| Compound | Symmetry | Case | Method | Remark | Result | expt. |
|---|---|---|---|---|---|---|
| CdCl2 | R-3m | sheet, 3 layers | HSE06@PBE | - | IP 8.9 eV | - |
| RuCo | P2/m | - | MACE-MPA-0 (machine-learned potential) | - | atomic volume 12 A^3/atom | - |
| ZrMoN2(11-20) surface | P-6m2 | 8.9 Å film | PBE | - | workfunction 3.7 eV | - |
| GaAl5P3As3 | P3m1 | - | HSE06 | - | calculated largest spacing between adjacent energy levels near the Fermi level 1.880 eV; calculated highest occupied to lowest unoccupied eigenvalue gap 1.880 eV | - |
| ordered Sr0.5Ca0.5H2(010) surface | Pmc2_1 | 20.8 Å film | PBEsol | - | IP 3.9 eV | - |
| BiSbSe3 | - | Mn at the Bi position (MnBi) in a sheet, 25% Mn | PBE | - | out-of-plane distance between the outermost atoms 6.993 Å; average distance from the impurity site to the 6 nearest atoms 2.645 Å; change in the in-plane area per atom -1.855 % | - |
| GeSb2Te4(10-11) surface | R-3m | 11.0 Å film | PBEsol | - | surface formation energy 0.3 J m⁻² | - |
| FeCoB2 | Pmc21 | (010) surface, 3.9 Å film | PBEsol | - | ⟨d_NN⟩ 1.859 Å; extent of the slab's atomic coordinates along the surface normal 2.777 Å; shortest interatomic distance d_min 1.687 Å | - |
| NbPt2(110) surface | Immm | 9.1 Å film | PBEsol | - | ⟨d_NN⟩ 2.664 Å; extent of the slab's atomic coordinates along the surface normal 6.980 Å; shortest interatomic distance d_min 2.651 Å | - |
| beta-Y2Si2O7 | C2/m | Al substituting for Si, 16.7% Al | AM05 | - | total spin moment per cell 0.994 μB; largest local spin magnetic moment μ_spin 0.310 μB | - |
| CdTeMoO6 | P-421m | sheet, 2 layers | optB88-vdW | doubtful | hole effective mass (harmonic mean over directions) 2.142 mₑ | - |
| Ag | Fm-3m | - | r²SCAN+rVV10 | - | D(E) averaged from about 0.2 eV below to about 0.2 eV above E_F 0.264 states/eV per atom; average electron speed at the Fermi level 14.50 10⁵ m/s | - |
| RuNiSi4 | P4/mmm | Ag at the Ru position (AgRu), 1 in 4 | LDA | doubtful: it includes the strain energy of another functional's geometry | substitutional energy 2.2 eV | - |
| In3AlGa2P3As3(10-10) surface | P31m | 18.5 Å film | HSE06@PBE | - | calculated VBM–CBM gap 1.3 eV | - |
| trigonal Te | P3221 | (0001) surface, 9.9 Å film | HSE06 | - | workfunction 4.8 eV | Te (P3121): work function 4.95 eV |
| Al2NP | R3m | Ga at the Al position (GaAl) (4-fold site), 1 in 26 | PBEsol | doubtful: it includes the strain energy of another functional's geometry | substitutional energy 0.7 eV | - |
| ordered W0.5Mo0.5Te2 | Pmn2_1 | 2D slab, 4 layers | optB88-vdW | - | D(E) averaged from about 0.2 eV below to about 0.2 eV above E_F 0.262 states/eV per atom | - |
| ZrTiSi2 | Pmn21 | (100) surface, 7.5 Å film | PBEsol | doubtful: it includes the strain energy of another functional's geometry | surface formation energy 2.1 J m⁻² | - |
| ordered Hf0.5Ti0.5O2 | P-42_1m | - | PBE | - | calculated minimum direct band gap 2.398 eV | - |
| α-GeTe | R3m | (11-20) surface, 6.3 Å film | HSEsol | - | calculated VBM–CBM gap 1.0 eV | bulk GeTe (R3m): optical gap 0.8 eV (crystalline, approximate absorption edge, probably Burstein-shifted above the true gap) |
| BaS2(001) surface | Cmcm | 6.0 Å film | PBEsol | - | CBM depth below vacuum 2.7 eV | - |
| TaNbO5(010) surface | P2_1/m | 3.9 Å film | PBE | - | CBM depth below vacuum 4.0 eV | - |
| Ga8Te3SeS4 | - | 2D slab | LDA | - | formation enthalpy -0.5 eV/atom | - |
| In3AsP2 | P4mm | (110) surface, 11.3 Å film | r2SCAN | - | surface formation energy 0.4 J m⁻² | - |
| NiAl2O4 spinel | - | Fe at the Ni position (FeNi), 1 in 4 | PBEsol | - | a-axis length 8.084 Å; average distance from the impurity site to the 4 nearest atoms 1.925 Å; volumetric strain based on volume per atom 0.554 % | - |
| ordered Sc0.5In0.5N | Pmmn | - | PET-OMat-S+D3(BJ) (machine-learned potential) | - | atomic volume 12 A^3/atom | - |
| galena (PbS) | Fm-3m | Se at the S position (SeS), 1 in 16 | PET-OMat-S (machine-learned potential) | - | substitutional energy 0.0 eV | - |
| beta-MoB2 | R-3m | C at the B position (CB) (site 1 of 2), 1 in 16 | PBE | doubtful: it includes the strain energy of another functional's geometry | substitutional energy 1.3 eV | - |
| melonite (NiTe2) | - | (10-10) surface plane, 10.0 Å film | PBE | - | workfunction 4.7 eV | NiTe2 (P-3m1): work function 4.5 eV (single crystal, (0001) face, 300 K, low-energy cutoff in two-photon photoemission) |
| 6H-ZnS | - | - | PET-OMat-S (machine-learned potential) | - | atomic volume 20 A^3/atom | ZnS (8-layer polytype, P63mc): volume 19.71 Å³/atom (diffraction) |
| Ru2Ir | - | (0001)-oriented film, about 13 Å thick ({111} on the underlying cubic axes), with Fe for the outermost Ru | PW91 | - | workfunction 4.6 eV | - |
| chalcopyrite ZnSnSb2(110) surface | - | 8.8 Å film | LDA | - | CBM depth below vacuum 4.7 eV | - |